Computed values

compound	space group	case	functional	remark	result	experiment
Nd2FeCoO6	#123	-	PBEsol	doubtful: the cells may be in different spin or electronic states, so their differences needn't come from the stated change	near-Fermi-level density of states (DOS, window half-width ≈ 0.2 eV) 2.030 states/eV per atom; spin polarization near the Fermi level 55.81 %	-
Ni3AuS	#221	-	SOGGA	doubtful	near-Fermi-level density of states (DOS, window half-width ≈ 0.2 eV) 0.542 states/eV per atom	-
VNiSi	#62	(010) biaxial strain, ε = -3%	PBEsol	-	cell volume per atom 12 Å³/atom	-
InAl2As3	#44	uniaxial strain ∥ [001]: +2%	PBEsol	-	cell parameter a 4.081 Å; lattice parameter b 12.24 Å; cell parameter along the c axis 5.928 Å; density 4.415 g/cm3; mean NN distance 2.487 Å; smallest first-neighbour distance of arsenic 2.458 Å	-
C4H6AuF6N2P	Pa-3	-1% uniaxial strain along [110]	rVV10	-	density 3.087 g/cm3; mean NN distance 1.345 Å; smallest first-neighbour distance of phosphorus 1.647 Å; distance from P to its farthest first-shell neighbor 1.648 Å; ⟨ε_⊥⟩ 0.329 %	-
Ca2GeO4	#40	at the lattice parameters of Sr2GeO4	HSE06	-	computed lowest direct bandgap 4.586 eV	-
Rb3KZn2Pb2	#6	-	r2SCAN	-	cell parameter a 6.905 Å; lattice parameter b 6.689 Å; cell parameter along the c axis 7.190 Å; density 4.413 g/cm3; mean NN distance 3.236 Å; lattice angle β of the conventional cell 107.7 °	-
YbMn2Ge2	#139	(001) biaxial strain, ε = -0.8%	r2SCAN	not the ground state; 4f moments left out	spin polarization near the Fermi level 1.70 %; highest spin magnetic moment among all atomic sites 3.818 Bohr magnetons; total energy per atom referenced to zero strain 1.137 meV atom⁻¹; mean biaxial stress (tension positive) -1.090 GPa	unstrained YbMn2Ge2 (I4/mmm): ordered moment = 3.03 μB (powder, for Mn, 10 K, neutron diffraction)
CoNi4Cu3	#65	at the lattice parameters of CoNi4Ag3	HSE06	-	near-Fermi-level density of states (DOS, window half-width ≈ 0.2 eV) 0.320 states/eV per atom; spin polarization near the Fermi level -2.64 %; highest spin magnetic moment among all atomic sites 2.089 Bohr magnetons	-
Cu4CdSnS6	P2/m	-	r2SCAN	-	near-Fermi-level density of states (DOS, window half-width ≈ 0.4 eV) 0.410 states/eV per atom	-
Mn2MoS2Se4	P3m1	-	r2SCAN+rVV10	-	density 5.294 g/cm3; mean NN distance 2.468 Å; cell parameter a 3.316 Å; cell parameter along the c axis 19.29 Å; mean bond length between the Mn site and its 6 nearest neighbours 2.483 Å	-
K3Ag2AuAs2	#12	+2.4% (001) biaxial strain, out-of-plane dimension fixed	GLLB-SC	-	computed band gap 2.6 eV	-
TaCoAl5	P4/mmm	-	PBEsol	-	cell volume per atom 15 Å³/atom	-
C10H3Br2Cl2IN2	P1	at 2 GPa	HSE06+D3	-	computed lowest direct bandgap 3.987 eV; hole effective mass (harmonic mean over directions) 4.379 m0	-
Fe2Ni3Cu	#123	+1.5% (110) biaxial strain, out-of-plane dimension fixed	PBEsol	-	total magnetic moment per atom 1.1 μB/atom	-
FeCo8	#139	uniaxial [100] strain of +2%, laterally clamped	PET-OMat-S (machine-learned potential)	-	total energy per atom referenced to zero strain 4.159 meV atom⁻¹; uniaxial stress (+ tensile, − compressive) 5.890 GPa	-
CoPtPd6Si8	#6	-	r2SCAN	doubtful: it includes the strain energy of another functional's geometry	formation energy from the elements -0.5 eV per atom	-
Ca3Nb2TiO9	#164	-	MACE-MPA-0 (machine-learned potential)	-	cell volume per atom 13 Å³/atom	-
Ba3GeO	Pm-3m	-	SevenNet-0 (machine-learned potential)	-	bulk elastic modulus 37 GPa	-
VZrCN	#99	-	PBEsol	doubtful: two programs disagree under PBEsol	reflectance at 589 nm 39.14 %; extinction coefficient at 589 nm 2.001	-
Ti2RuNiBi2	#122	-	r2SCAN	-	hole effective mass (harmonic mean over directions) 0.652 m0	-
Zr2TiS4Se2	#156	uniaxial strain ∥ [11-20]: +3%	r2SCAN+D3(BJ)	-	total energy per atom referenced to zero strain 7.298 meV atom⁻¹; uniaxial stress (+ tensile, − compressive) 3.496 GPa	-
SbP5	#8	-4.5% (001) biaxial strain, out-of-plane dimension fixed	LDA	-	near-Fermi-level density of states (DOS, window half-width ≈ 0.2 eV) 0.243 states/eV per atom	-
Cr3As	Pm-3n	-	r2SCAN	-	computed band gap 0.0 eV	-